Compound	Symmetry	System	Method	Result	expt.
Cs₂CdPH	#11	-	PET-OMat-S (machine-learned potential)	shear modulus (Hill average) 7.36 GPa; Young's modulus (Hill average) 18.83 GPa; Poisson's ratio (Hill average) 0.280; longitudinal speed of sound in a polycrystal 2.464 km/s; transverse speed of sound in a polycrystal 1.362 km/s; elastic Debye temperature 139.0 K	-
strontium nitride	#12	-	DFT (r2SCAN)	volume 21.4 Å³/atom	-
BaPbAu₂As₂	#164	+0.8% (11-20) biaxial strain	DFT (r2SCAN)	strain normal to the (11-20) plane -0.638 %	-
Rb₂LaYO₄	#10	-	hybrid DFT (HSE06)	computed band gap 4.61 eV	-
Nb₈Pt	#69	-	r2SCAN+SOC	density of states within about 0.2 eV of the Fermi level 0.766 states/eV per atom	-
AsInPbCl6	P312	-	DFT-PBEsol	hole mass (harmonic mean over directions) 0.479 m_e	-
NbIrSi	#189	-	DFT-PBEsol	density of states within about 0.2 eV of the Fermi level 0.808 states/eV per atom	-
Ba₂OTe	#129	-1% (001) biaxial strain	SCAN0	onset of strong absorption (10 per μm) 4.411 eV; reflectance at 589 nm 13.59 %; refractive index at 589 nm 2.168; extinction coefficient at 589 nm 0.000; refractive index at 193 nm 2.573; extinction coefficient at 193 nm 1.294	-
bismuth niobate	#36	-	hybrid DFT (HSE06)	volume 13.9 Å³/atom	BiNbO4 (P-1): volume 13.55 Å³/atom (diffraction)
C₄H₉PO₄Se	#7	-	rVV10	hole mass (harmonic mean over directions) 1.436 m_e	-
CaBi4O6Br2	I4/mmm	-	HSE06+D3(BJ)	volume 17.6 Å³/atom	-
C₁₀H₈Br₂I₂N₂Pd	#2	-	rVV10	shear modulus (Hill average) 4.10 GPa; Young's modulus (Hill average) 10.97 GPa; Poisson's ratio (Hill average) 0.337	-